First-principles data

Formula, Space group, System, Theory, Result, experimental value
tetragonal Pb₂Pd, I4/mcm, -, AM05, formation energy -0.20 eV atom⁻¹, -
C14 ScMn2, P63/mmc, -, revPBE, Mn spin moment 1.93 μ_B, -
C40 CrSi2, P6222, -, B3LYP, computed Eg^dir 1.92 eV, smallest direct gap = 0.67 eV (optical absorption)
Ti2SnC MAX phase, P63/mmc, -, "r²SCAN+rVV10, corrected for spin-orbit coupling", formation energy -0.84 eV atom⁻¹, -
D024 Pd₃Hf, -, -, BEEF-vdW, a 5.696 Å; c-axis lattice parameter 9.352 Å, "a = 5.595, c = 9.192 Å (DO24)"
rocksalt rubidium iodide, -, -, r²SCANh, polycrystalline shear modulus G 5.53 GPa; polycrystalline elastic modulus E 14.2 GPa; aggregate Poisson's ratio 0.284; C11 27.3 GPa; C12 2.8 GPa; C13 2.8 GPa, "shear modulus = 5 GPa, Young's modulus = 13 GPa (polycrystal, 298 K), Poisson's ratio = 0.304 (NaCl structure, polycrystal, 298 K, Voigt-Reuss-Hill average of single-crystal constants, from single-crystal elastic constants), C11 = 25.5 GPa (single crystal, 300 K), C12 = 3.82 GPa (cubic, single crystal, 300 K)"
CaSnO3, Pnma, -, r²SCAN+rVV10, bulk modulus B0 170 GPa, "bulk modulus = 163 GPa (GdFeO3-type perovskite, isothermal, from high-pressure compression)"
cadmium chromium sulfide thiospinel, -, -, OFR2, Cr spin moment 2.69 μ_B, "ordered moment = 3 μB (normal cubic spinel, single crystal, for Cr, 2 K, SQUID magnetometry)"
tetragonal AgLaSb₂, P4/nmm, -, r²SCAN+D4, volume 26.5 Å³ per atom, -
BaMnO3, P63mc, -, vdW-DF3-opt2, computed E_gap 1.71 eV, -
cubic perovskite strontium titanate, -, -, r²SCAN+D3, bulk modulus B0 194 GPa, "bulk modulus = 174 GPa (cubic perovskite, adiabatic)"
orthorhombic I, Cmce, on the r2SCAN+rVV10 structure, r²SCAN0, computed Eg^dir 2.80 eV, band gap = 1.25 eV (bulk crystalline iodine)